Task: estimate the r2SCAN result for C at an interstitial site in hexagonal ZnTi₄N₃ (space group #194).
Answer: binding energy for single-C insertion -0.41 eV, change in cell volume induced by one extra carbon atom -1.8 Å³ and change in total magnetization of the cell upon insertion of one C atom 0.00 Bohr magnetons

Task: estimate the r2SCAN+rVV10 result for triclinic Sr₄Zr₃TiO₁₂(001) surface (space group #2) (against: InP) (remark: from the mean of two faces 1.9 eV apart; about 1.5 eV more on a face of like energy).
Answer: depth of the valence band maximum below the vacuum level in semilocal DFT 5.16 eV and electron affinity (semilocal DFT) 2.02 eV

Q: What does band alignment (HSE06, as a correction to r2SCAN) give for perovskite SmCrO₃(121) surface (remark: 4f levels left out)?
A: The HSE06 conduction band offset relative to GaAs is 1.76 eV, the hole barrier height Φ_h from GaAs (HSE06) is 1.30 eV and the HSE06 limiting barrier height from GaAs at the most stable surface is 1.30 eV.

Q: What does HSE06 give for triclinic CuZn₁₅Hf₁₆O₄₈ (space group #1)?
A: The computed bandgap energy is 3.6 eV.

Q: What does r2SCAN give for tetragonal ScAu₄(301) surface (space group #87)?
A: The specific surface energy is 1.3 J/m^2.

Task: estimate the G0W0@r2SCAN result for Li2Mo3S4 (space group P1) (start: r²SCAN).
Answer: smallest direct quasiparticle gap from G0W0 on top of r2SCAN 2.11 eV and lowest direct bandgap relative to the fundamental bandgap (one-shot GW from r2SCAN) 0.11 eV

Q: What does strained cells' stresses (r2SCAN+rVV10) give for NiAs-type MgTe (space group #194) (temperature: 300, carriers: electrons, doping: 19)?
A: The input longitudinal modulus for the AMSET calculation is 86 GPa.

Task: estimate the r2SCAN result for monoclinic ScTi₂N₂ (space group #12).
Answer: ΔE_f -1.7 eV atom⁻¹

Task: estimate the r2SCAN+rVV10 result for rhombohedral Sn₃Te₄ (space group #166).
Answer: modulus of rigidity 10 GPa and tensile modulus 27 GPa

Q: What does r2SCAN give for orthorhombic Ba₃O(021) surface (space group #67)?
A: The specific surface energy is 0.3 J/m^2.

Q: What does r2SCAN+rVV10 give for hexagonal SrGa₅(112̄2) surface (space group #191)?
A: The specific surface energy is 0.7 J/m^2.

Q: What does r2SCAN+rVV10 give for cubic Sc₃SeS₃ (space group #214)?
A: The crystallographic density D_x is 3.52 g/cm³, the formation energy ΔE_cp relative to the most competing phases is 50 meV per atom, the atomisation energy per atom is 5.64 eV atom⁻¹ and the density of states at the Fermi energy is 0.38 per eV per atom.

Task: estimate the the study of a defect (r2SCAN+rVV10, along one configuration coordinate) result for Bi on Se's site in Cd2TeSe (space group P-4m2).
Answer: full width at half height of the defect luminescence band at 300 K 0.27 eV and defect Huang-Rhys factor S 21.0

Q: What does r2SCAN+rVV10 give for thio-LISICON Li₄GeS₄?
A: The ΔE_f is -1.2 eV atom⁻¹.

Q: What does PBEsol give for rock-salt LaS (space group Fm-3m)?
A: The cell volume per atom is 24 Å³/atom.
As measured, it has a volume of 25.08 Å³/atom (diffraction).

Task: estimate the r2SCAN result for monoclinic Na₃SnSb₃(201) surface (space group #8) (remark: on the NaSn side of (201), O next to Na and Sn, H to Sb).
Answer: adsorption energy ΔE_ads of H₂O dissociated into neighboring fragments, calculated with r2SCAN -0.40 eV

Q: What does HSE06+D3 give for CuAlTeSe (space group Cc)?
A: The computed bandgap energy is 2.4 eV.

Task: estimate the r2SCAN+rVV10 result for Sc4BS3 (space group Cmmm).
Answer: crystallographic density D_x 3.50 g/cm³, formation energy ΔE_cp relative to the most competing phases 23 meV per atom, atomisation energy per atom 5.87 eV atom⁻¹ and density of states at the Fermi energy 0.23 per eV per atom

Task: estimate the r2SCAN result for rhombohedral TiCrC₂ (space group #166).
Answer: area-averaged γ of the equilibrium crystal shape (ECS) 1.52 J/m^2, fractional area of the dominant set of symmetry-equivalent faces on the Wulff polyhedron 100 %, flatness of the minimum-surface-energy crystal shape 1.02, Wulff shape elongation 1, equilibrium morphology sphericity 0.81 and E_form (5 nm NP) -0.291 eV atom⁻¹

Q: What does r2SCAN+rVV10 give for monoclinic Ba₃MgSn₃ (space group #12) (face: (2 0 -1))?
A: The γ_(201̄) for the most stable termination is 0.42 J/m^2 and the WF of the (201̄) termination with the lowest surface energy is 2.39 eV.

Q: What does r2SCAN give for beta-Li₃BN₂?
A: The separation between the self-trapped electron level and the bottom of the conduction band is 1.99 eV, the electron self-trapping energy is 0.42 eV and the self-trapping energy of a metal- or metalloid-centered electron polaron is 0.42 eV.

Task: estimate the r2SCAN+rVV10 result for tetragonal Cd₄Te₂SeS(110) surface (space group #82) (against: CdTe).
Answer: depth of the valence band maximum below the vacuum level in semilocal DFT 5.74 eV and electron affinity (semilocal DFT) 4.64 eV

Q: What does r2SCAN+rVV10 give for tetragonal CuGaSnSe₄ (space group #82)?
A: The bulk modulus B_0 is 43 GPa.

Task: estimate the HSE06 result for monoclinic Gd₄N₂S₃ (space group #12).
Answer: computed smallest direct gap 2.27 eV